Simulation summary

YOBr [R3̄m] by HSE06 hybrid DFT → calculated minimum direct band gap 5.39 eV
cubic WNa₂O₄ by HSE06 hybrid DFT → calculated minimum direct band gap 6.82 eV
PbBa₂ [Pnma] by HSE06 hybrid DFT → calculated minimum direct band gap 0.38 eV, ρ_calc 5.86 g/cm3, E_compound − E_competing phases -81 meV/atom
Bi₂SrPo₄ [R3̄m] by r2SCAN meta-GGA → calculated minimum direct band gap 0.35 eV
Zr₅Po₃Cl₂₂ [P1] by HSE06+D3 → calculated minimum direct band gap 1.67 eV, ρ_calc 3.57 g/cm3, E_compound − E_competing phases 41 meV/atom
gamma′-GaSe [R3̄m] by HSE06 hybrid DFT → calculated minimum direct band gap 1.70 eV; vs experiment: GaSe (P-6m2): smallest direct gap 2.13 eV (10 K, quoted from Cingolani 1988)
Pt₂PdS₆ [P3m1] by r2SCAN+rVV10 → calculated minimum direct band gap 0.92 eV
SrIn2P2 [P63/mmc] by r2SCAN meta-GGA → calculated minimum direct band gap 0.71 eV
Li₂KF₃ [I4/mmm] by HSE06 hybrid DFT → calculated minimum direct band gap 9.74 eV
SnN₂H₆Br₂ [Fmm2] by HSE06 hybrid DFT → calculated minimum direct band gap 3.37 eV
β-SrBr₂ [Fm3̄m] by HSE06 hybrid DFT → calculated minimum direct band gap 5.64 eV
Bi₃LaO₄S₂ [Pc] by HSE06 hybrid DFT → calculated minimum direct band gap 3.03 eV
tetragonal InTe [I4/mcm] by HSE06 hybrid DFT → calculated minimum direct band gap 0.20 eV; vs experiment: band gap 0.22 eV (polycrystal, optical absorption)
NaLi2FeF6 [R3] by r2SCAN+U → calculated minimum direct band gap 4.87 eV
PbZnK₂ [Cmcm] by HSE06 hybrid DFT → calculated minimum direct band gap 0.80 eV
VO₂F [Cc] by HSE06 hybrid DFT → calculated minimum direct band gap 2.99 eV
TaK₂SbO₆ [R3] by HSE06 hybrid DFT → calculated minimum direct band gap 4.43 eV, bandgap calculated with spin–orbit coupling (SOC) 4.42 eV
Ca3SnSe4 [Pm-3m] by HSE06 hybrid DFT → calculated minimum direct band gap 0.32 eV
RbAgI₄O₁₂ [C2] by HSE06 hybrid DFT → calculated minimum direct band gap 2.46 eV
metacinnabar (HgS) by HSE06 hybrid DFT → calculated minimum direct band gap 0.36 eV; vs experiment: HgS (F-43m): optical gap 0.54 eV (film, absorption edge from transmission and reflection)
Zr₂HfN₄ [R3̄m] by HSE06 hybrid DFT → calculated minimum direct band gap 2.39 eV, bandgap calculated with spin–orbit coupling (SOC) 2.02 eV
NaKSiF₆ [R3] by HSE06 hybrid DFT → calculated minimum direct band gap 9.53 eV
K₂NbO₄H [P2₁] by HSE06 hybrid DFT → calculated minimum direct band gap 4.09 eV
Tl3AsO4 [P63] by HSE06 hybrid DFT → calculated minimum direct band gap 3.58 eV, bandgap calculated with spin–orbit coupling (SOC) 3.29 eV
ReTlO₄ [P2₁3] by HSE06 hybrid DFT → calculated minimum direct band gap 4.92 eV
Pt2InSe3 [R-3m] by HSE06 hybrid DFT → calculated minimum direct band gap 0.50 eV
CuNaO [I4/mmm] by HSE06 hybrid DFT → calculated minimum direct band gap 2.83 eV
Pd₃P₂S₈ [P3̄m1] by HSE06+D3 → calculated minimum direct band gap 2.83 eV, ρ_calc 3.74 g/cm3, E_compound − E_competing phases -15 meV/atom
spinel In₂MgS₄ by r2SCAN+rVV10 → calculated minimum direct band gap 2.17 eV
Ag₇RbS₄ [P4/n] by HSE06 hybrid DFT → calculated minimum direct band gap 1.23 eV
AgSr₂LiSb₂ [Pmmn] by HSE06 hybrid DFT → calculated minimum direct band gap 0.95 eV
PdIBr [P2₁] by HSE06+D3 → calculated minimum direct band gap 1.43 eV, ρ_calc 6.32 g/cm3, E_compound − E_competing phases 10 meV/atom